When RuCo3GeSi3 [R3] is calculated with DFT-PBEsol, the volume is 11.5 Å³ per atom.

We ran HSE06@PBE on InGaP2 [P3m1] (+4.5% biaxial strain in the (0001) plane, other dimensions held) and found that its calculated band gap is 0.88 eV. Experimentally, unstrained InGaP2 (phase not stated) has a band gap of 1.8 eV.

We ran DFT-PBEsol on BaTi2SnS6 (barium titanium tin sulfide) [P4/mmm] and found that its density is 4.303 g/cm³, its mean distance to the nearest neighbour is 2.543 Å, its lattice constant a is 4.728 Å, its lattice constant c is 9.393 Å and its mean distance from the Ba site to its 12 nearest neighbours is 3.378 Å.

We ran WC on Hf4AlGeC2 [P-6m2] (on the lattice of Ti4AlGeC2) and found that its density of states within about 0.2 eV of the Fermi level is 0.341 states/eV per atom.

We ran DFT-PBE on Cd4Zn4STe7 [Cm] (+2% biaxial strain in the (100) plane) and found that its longest distance from Zn to its first shell of neighbours is 2.762 Å and its strain normal to the (100) plane is -2.044 %.

We ran MACE-MPA-0 (machine-learned potential) on ScRuPd [Imma] and found that its shear modulus (Hill average) is 43.99 GPa, its Young's modulus (Hill average) is 119.9 GPa, its Poisson's ratio (Hill average) is 0.362, its longitudinal speed of sound in a polycrystal is 4.999 km/s, its transverse speed of sound in a polycrystal is 2.323 km/s and its elastic Debye temperature is 302.1 K.

We ran DFT-PBEsol on ZrTa2Nb3N6 (zirconium tantalum niobium nitride) [Cm] and found that its lattice constant a is 12.17 Å, its lattice constant b is 2.985 Å, its lattice constant c is 7.557 Å, its density is 10.62 g/cm³, its mean distance to the nearest neighbour is 2.180 Å and its β of the conventional cell is 111.7 °.

We ran DFT-PBE on NaBiTi2O6 (sodium bismuth titanate) [P4/mmm] and found that its volume is 11.9 Å³ per atom.

We ran rigid-ion Morse (force field) on Sr2ZrTiO6 (strontium zirconium titanium oxide) [Fm-3m] (+2% biaxial strain in the (111) plane) and found that its volume is 13.5 Å³ per atom.

We ran r²SCAN+rVV10 on Mg4HfZrO8 (magnesium hafnium zirconium oxide) [C2/m] (on the lattice of Mg4HfTiO8) and found that its calculated band gap is 4.46 eV.

When LaScO3 (lanthanum scandate) [P63/mmc] is calculated with DFT-PBEsol, the lowest optical phonon at the zone centre (negative if imaginary) is 77.90 cm⁻¹ and the mean electronic relative permittivity is 4.489.

We ran GFN1-xTB (tight binding) on ordered AlP0.25As0.75 [Amm2] (+5.4% shear strain between [001] and [010]) (remark: without LO-TO splitting) and found that its highest zone-center phonon frequency is 401 cm⁻¹.

We ran PBE+D3(BJ) on ordered SnS1.5Se0.5 [P-3m1] (on the lattice of Mo2S3Se) and found that its density of states within about 0.4 eV of the Fermi level is 0.481 states/eV per atom.

When the Ti-Cu-Al compound Ti7Cu3Al4 [P4mm] (-3% biaxial strain in the (001) plane, other dimensions held) is calculated with MACE-MPA-0 (machine-learned potential), the energy relative to the unstrained cell is 24.13 meV/atom and the mean in-plane stress, positive in tension is -8.940 GPa.

When PbSrSn2O6 (lead strontium tin oxide) [P-6m2] (at 3 GPa) is calculated with DFT-PBEsol, the calculated smallest direct gap is 2.595 eV.

We ran DFT-PBE on Zr4CN [P2/c] and found that its mean distance from the Zr site to its 3 nearest neighbours is 2.287 Å.

We ran WC on PbGe (lead germanide) [F-43m] (+2.25% biaxial strain in the (110) plane, other dimensions held) and found that its density of states within about 0.2 eV of the Fermi level is 0.228 states/eV per atom and its mean Fermi velocity is 7.797 10⁵ m/s.

We ran PET-MAD-S 1.6 (machine-learned potential) on α-tungsten disilicide (-2.4% biaxial strain in the (001) plane) and found that its energy relative to the unstrained cell is 24.70 meV/atom and its mean in-plane stress, positive in tension is -13.21 GPa.

We ran DFT-PBEsol on YIn2AlN4 (yttrium indium aluminum nitride) [Pm] and found that its density is 5.723 g/cm³, its mean distance to the nearest neighbour is 2.039 Å, its lattice constant a is 5.441 Å, its lattice constant b is 3.474 Å, its lattice constant c is 6.163 Å and its β of the conventional cell is 90.64 °.

When dhcp palladium [P63/mmc] (+2% biaxial strain in the (0001) plane) is calculated with GFN1-xTB (tight binding) (remark: without LO-TO splitting), the highest zone-center phonon frequency is 195 cm⁻¹.

When AlBNAs [Pmm2] is calculated with DFT-r2SCAN, the density of states within about 0.2 eV of the Fermi level is 0.193 states/eV per atom and the mean Fermi velocity is 8.619 10⁵ m/s.

We ran PW91 on hexagonal diamond Si [P63/mmc] and found that its lowest optical phonon at the zone centre (negative if imaginary) is 103.6 cm⁻¹.

When TaMoSe4 [P-3m1] (-0.75% biaxial strain in the (0001) plane) is calculated with PBE+D3(BJ), the strain normal to the (0001) plane is 0.209 %.

When PdO2 (palladium dioxide) [P42/mnm] is calculated with DFT (LDA), the density of states within about 0.2 eV of the Fermi level is 0.832 states/eV per atom.

We ran DFT-PBE on Sc2InGaO6 (scandium indium gallium oxide) [P-3m1] and found that its calculated band gap is 2.37 eV.

We ran revTPSS on Cu3Ge (copper germanide) [Pm-3m] and found that its density of states within about 0.2 eV of the Fermi level is 0.326 states/eV per atom and its mean Fermi velocity is 9.686 10⁵ m/s.

When the Nb-V-W compound NbVW2 [P2/m] is calculated with DFT-PBE, the bulk modulus is 237 GPa.

When InAl3B4N8 [Pmm2] is calculated with HSE06@PBE, the calculated band gap is 1.75 eV.

We ran DFT-PBE on ordered Mg0.5Zn0.5O [R-3m] (+2.4% biaxial strain in the (0001) plane) and found that its calculated band gap is 2.47 eV. In the lab, Mg0.5Zn0.5O (alloy) shows a band gap of 4.5 eV (film).

When w-aluminum nitride (+2.25% shear strain between [0001] and [1-100]) is calculated with MACE-MPA-0 (machine-learned potential), the energy relative to the unstrained cell is 1.710 meV/atom and the shear stress is 2.285 GPa.

When La2ScTaO7 [Cmmm] is calculated with DFT-r2SCAN, the volume is 14.3 Å³ per atom.

When cubic sodium selenoantimonate (+2.4% biaxial strain in the (001) plane) is calculated with DFT-PBEsol, the volume is 27.1 Å³ per atom. Experimentally, unstrained Na3SbSe4 (I-43m) has a volume of 26.38 Å³/atom (diffraction).